Simulation summary

Compound; Symmetry; Method; Remark; Result; lab value
GeSi; P3m1, trigonal; GFN1-xTB (tight binding); -; "shear modulus (Hill average) 39.88 GPa; Young's modulus (Hill average) 102.2 GPa; elastic constant C11 136.9 GPa; elastic constant C12 52.80 GPa; elastic constant C13 44.18 GPa"; -
C5Nb4Ta; C2/m, monoclinic; PET-OMat-S (machine-learned potential); -; "shear modulus (Hill average) 160.2 GPa; Young's modulus (Hill average) 405.9 GPa; Poisson's ratio (Hill average) 0.267; longitudinal speed of sound in a polycrystal 7.511 km/s; transverse speed of sound in a polycrystal 4.236 km/s; elastic Debye temperature 623.4 K"; -
wurtzite HgTe; P63mc, hexagonal; PET-MAD-S 1.6+D3(BJ) (machine-learned potential); without LO-TO splitting; highest zone-center phonon 144 cm⁻¹; HgTe (zinc blende, F-43m): highest zone-centre phonon 116 cm⁻¹ (film, 1.5 K, resonant Raman scattering)
CdS3Zn2; P3m1, trigonal; r2SCAN; -; electron effective mass 0.18 electron masses; -